## trigonal Ta-Fe-Ir-Al compound TaFeIr2Al2(0001) surface [P-3m1]
r2SCAN results
surface energy: 1.84 J/m²

## Cu2GaAlTe4 [I-4]
HSE06 with spin-orbit coupling results
computed band gap: 1.36 eV
experiment: Cu2GaAlTe4 (alloy, I-42d): band gap = 1.42 eV (nanostructure)

## MgSc7In23TcS48 [R3]
r2SCAN results
remark: the magnetic order is undecided
largest atomic moment: 1.95 μB
magnetisation: 0.02 T
lead of parallel spins over the best other order: 0.0 meV per magnetic atom

## trigonal lithium lutetium telluride (LiLuTe2) [P-3m1], interstitial H atom (H(i))
r2SCAN results
binding energy of one added H atom: -1.56 eV
volume that one added H atom takes up: -5.3 Å³
change of the cell's net moment with one H atom added: 0.00 μB

## hexagonal Na-Al compound NaAl3(10-10) surface [P6_3/mmc]
r2SCAN results
surface energy: 0.63 J/m²

## TiSi2O6 [C2], (001) surface
r2SCAN results
ionization potential: 8.51 eV

## monoclinic Y-Pd-Cu-Au compound YPd4Cu6Au2(1 0 0) surface [Cm]
RPBE results
remark: on the YPd3Au side of (100), C next to Pd, O to Pd and Y
barrier to splitting adsorbed CO2 in RPBE: 1.48 eV
barrier to splitting gaseous CO2 in RPBE: 0.78 eV
transition-state energy for splitting CO2 in RPBE: 0.78 eV

## orthorhombic Ta5Nb4Mo3B4C8 [Amm2]
r2SCAN results
shear modulus: 209 GPa
Young's modulus: 515 GPa

## Cs2Sc4O7 [P21/c]
r²SCAN+rVV10 results
volume: 15.3 Å³ per atom

## rhombohedral strontium tin nitride (SrSn2N2) [R-3m]
r²SCAN+rVV10 results
bulk modulus: 43 GPa

## trigonal silver gold aluminum sulfide (AgAu18Al17S36) [P-3m1]
B3LYP results
computed band gap: 1.26 eV

## orthorhombic cadmium beryllium telluride (CdBeTe2) [Pmc2_1]
r²SCAN+rVV10 results
volume: 28.0 Å³ per atom

## Hf2ON2 [P1]
r2SCAN results
computed least direct gap: 2.52 eV

## tetragonal Ti-Ta-Ru-Cu compound Ti3TaRu3Cu2 [I4mm]
r2SCAN results
computed band gap: 0.00 eV

## tetragonal Y2C2Te [I4_1/amd]
r²SCAN+rVV10 results
energy of formation: -0.93 eV per atom

## cubic Ni-Cu-Zn compound NiCuZn2(1 1 0) surface [Fm-3m]
the study of adsorption in HSE06 (starting from r²SCAN's structures) results
adsorption energy of H by HSE06: -0.43 eV
adsorption energy of CH3 by HSE06: 1.00 eV
adsorption energy of H less that of CH3 by HSE06: -1.43 eV

## hexagonal silver hafnium oxide (Ag2HfO3) [P6_322]
r2SCAN results
computed band gap: 1.73 eV

## VMn5Sn10Sb2 [F222]
r²SCAN+rVV10 results
energy of formation: -0.03 eV per atom

## tetragonal Ni-Au-Ga compound NiAuGa(1 0 3) surface [P4mm], spin polarization neglected
r²SCAN+rVV10 results
surface energy: 1.37 J/m²

## monoclinic LiSr2AlSb2Se [P2/m], neutral Se monovacancy (VSe)
r2SCAN results
change of the net moment by a vacancy: 0.00 μB

## rhombohedral nickel indium selenide (Ni3In2Se) [R-3m]
r2SCAN results
shear modulus: 21 GPa
Young's modulus: 55 GPa

## tetragonal DyOF(1 0 1) surface [P4/nmm]
r2SCAN results
surface energy: 0.86 J/m²

## hexagonal sodium yttrium carbide (NaY3C2) [P6_3/mmc]
r2SCAN results
volume: 24.1 Å³ per atom

## trigonal titanium gallium antimonide (Ti10GaSb6) [P-31m], (2-1-12) face
r2SCAN results
surface energy: 1.26 J/m²

## orthorhombic NdBO3(0 1 1) surface
r2SCAN results
remark: 4f levels left out
ionization potential: 5.72 eV

## tetragonal Cr-Rh-Pt compound Cr2RhPt2 [I4/mmm]
r2SCAN results
largest atomic moment: 2.87 μB
magnetisation: 0.00 T
size of the spin polarisation at Fermi level: 0.00 %
lead of parallel spins over the best other order: -376 meV per magnetic atom

## orthorhombic thulium niobium molybdenum sulfide (TmNb3MoS8) [Cmcm]
r2SCAN results
bulk modulus: 83 GPa

## trigonal palladium platinum silver fluoride (PdPt4Ag5F2) [P-3m1]
r2SCAN results
shear modulus: 39 GPa
Young's modulus: 107 GPa

## LaPd5In2 [I4/mmm]
r2SCAN results
bulk modulus: 120 GPa

## orthorhombic iron cobalt germanide (Fe5Co4Ge) [Cmmm], (0 1 0) face
r2SCAN results
surface energy: 2.37 J/m²

## cubic lead zinc telluride (PbZn26Te27) [F-43m]
HSE06 results
computed band gap: 1.36 eV

## trigonal platinum thorium oxide (Pt2ThO6) [P-31m]
HSE06 results
computed band gap: 3.49 eV